First-principles data

[PBEsol] Ca4Ti3O10 in No. 139, pressurized to 20 GPa: volume per atom = 10.7 A^3/atom
[MACE-MPA-0+D3(BJ) (machine-learned potential)] C5H4N2O2 in No. 11: volume per atom = 10.3 A^3/atom; vs observed: volume 10.17 Å³/atom (293 K, diffraction)
[r2SCAN+rVV10] SnGeSe3 in P-31m: volume per atom = 26.0 A^3/atom
[rev-vdW-DF2] IF5 in Cmc21, at 4 GPa: volume per atom = 13.7 A^3/atom; vs observed: IF5 (C2/c) at ambient pressure: volume 15.91 Å³/atom (diffraction)
[r2SCAN] V3Mn2ReCo3Pt3 in No. 2, biaxially strained by +1.5% in the (100) plane (remark: doubtful): volume per atom = 13.7 A^3/atom
[r2SCAN] Hg3Zn5S5Se3 in No. 156, biaxially strained by +1% in the (0001) plane: volume per atom = 23.3 A^3/atom
[PBEsol] Y5ScIr3Pd3 in No. 44: volume per atom = 19.4 A^3/atom
[TM] V in Im-3m: volume per atom = 13.4 A^3/atom; vs observed: volume 13.85 Å³/atom (diffraction)
[r2SCAN+D3(BJ)] C14H8O2 in No. 14: volume per atom = 9.8 A^3/atom; vs observed: volume 10.00 Å³/atom (diffraction)
[HSE06] NaSrCoH6 in No. 216: volume per atom = 10.5 A^3/atom
[PBEsol] Bi5SeS4 in Immm: volume per atom = 24.9 A^3/atom
[PBEsol] CdPb3S2SeTe in No. 107: volume per atom = 27.5 A^3/atom